TaPtAl2 [Pmc21], -2% uniaxial strain along [001] by PBEsol → electronic DOS in a window of about ±0.2 eV centered on the Fermi energy 0.496 states/eV per atom, strain energy per atom 2.575 meV per atom, σ (uniaxial, tension positive) -2.721 GPa
ordered Sc0.75In0.25N [Pmmm] by PBE → mass density 5.322 g/cm^3, mean NN distance 2.261 angstrom
CsAu3Se2 [P-3m1] by r2SCAN → calculated minimum vertical band gap 2.508 eV
NbMoN2 [P-3m1], +1% biaxial strain in the (11-20) plane by PBE → mean atomic volume 10.7 Å³/atom
TaTiW2 [P2/m] by SevenNet-0 (machine-learned potential) (remark: without LO-TO splitting) → highest Γ-point phonon frequency 234 cm⁻¹
Bi2SeTe2 [Cm] by PBE+D3(BJ) → mean atomic volume 30.8 Å³/atom
GeSn2N4 [P21/m] by r2SCAN → me* 0.15 m₀
ordered Si2.5Ge0.5N4 [Pm], +1.5% uniaxial strain along [100] by GFN1-xTB (tight binding) → mh* (harmonic average over directions) 1.689 m₀
CdHgZn2S4 [P3m1], -2% biaxial strain in the (0001) plane by PET-MAD-S 1.6 (machine-learned potential) → strain energy per atom 6.017 meV per atom, ⟨σ∥⟩ (tension positive) -2.193 GPa
NbWMo2 [P2/m], +2% biaxial strain in the (001) plane by LDA → electronic DOS in a window of about ±0.2 eV centered on the Fermi energy 0.479 states/eV per atom, Fermi-surface average of vF 7.215 10⁵ m/s, strain energy per atom 16.25 meV per atom, ⟨σ∥⟩ (tension positive) 8.106 GPa
AlB3P4 [P-43m] by PBE → mean atomic volume 13.9 Å³/atom
ZrV2SSe5 [P3m1] by PBE+D3(BJ) → electronic DOS in a window of about ±0.2 eV centered on the Fermi energy 0.429 states/eV per atom, spin polarisation in the vicinity of the Fermi level 45.05 %, largest atomic spin magnetic moment 1.064 Bohr magnetons
Sb2FeGaO6 [R3], -3% biaxial strain in the (0001) plane by r2SCAN → largest atomic spin magnetic moment 4.061 Bohr magnetons
ordered Ta0.5Nb0.5Co2 [P-6m2], spins ferromagnetic by PBEsol → mean atomic volume 12.2 Å³/atom
InAuO [P4/mmm] by LDA → lowest optical phonon frequency at Γ (imaginary shown as negative) -45.05 cm⁻¹
Ge2ZrHfO6 [P4/mmm] by LDA → mh* (harmonic average over directions) 1.676 m₀
HfSnSe4 [P-4m2] by PBE → formation energy -0.61 eV/atom
Rb2PtH4 [I4/mmm] by MACE-MPA-0 (machine-learned potential) → C44 7.99 GPa, Poisson's ratio (Hill) 0.328, aggregate compressional wave velocity VP 2.693 km s⁻¹, polycrystalline transverse sound velocity 1.364 km s⁻¹, ΘD (elastic) 164.9 K
CaHBr [P63/mmc] by PBE (remark: without LO-TO splitting) → highest Γ-point phonon frequency 952 cm⁻¹
wurtzite GaN [P63mc], -0.75% biaxial strain in the (0001) plane by PBEsol → calculated band gap Eg 1.93 eV [experiment: unstrained GaN (wurtzite, P63mc): band gap 3.4 eV (optical)]
KBiZr2O6 [C2/m], -0.75% biaxial strain in the (010) plane by PBE → calculated minimum vertical band gap 3.236 eV
Ti2Fe4SnC [P4/mmm] by WC (remark: doubtful) → electronic DOS in a window of about ±0.2 eV centered on the Fermi energy 0.327 states/eV per atom
CaSrHg2 [Fm-3m] by PBEsol → electronic DOS in a window of about ±0.2 eV centered on the Fermi energy 0.603 states/eV per atom, Fermi-surface average of vF 6.763 10⁵ m/s
ordered LaAl1.5In0.5 [Pmm2] by r2SCAN → formation energy -0.54 eV/atom
PbCd2S3 [Cc], -3.6% uniaxial strain along [010] by PBEsol → calculated minimum vertical band gap 2.014 eV
Na2HCl [R-3m] by PBEsol → mean atomic volume 18.3 Å³/atom
GeSi5C5Sn [Pm] by PBEsol → mean atomic volume 12.4 Å³/atom
ordered Ga0.8Al0.2P [R3m] by r2SCAN → mh* (harmonic average over directions) 0.245 m₀
CSi3 [Pmma] by WC → calculated band gap Eg 0.00 eV
Fe3NiAs4 [Pm] by rSCAN (remark: doubtful) → electronic DOS in a window of about ±0.2 eV centered on the Fermi energy 0.383 states/eV per atom
HfTaCSi [R3m] by r2SCAN → formation energy -0.58 eV/atom
Zr2HfN3 [Immm] by PBEsol → mean atomic volume 11.6 Å³/atom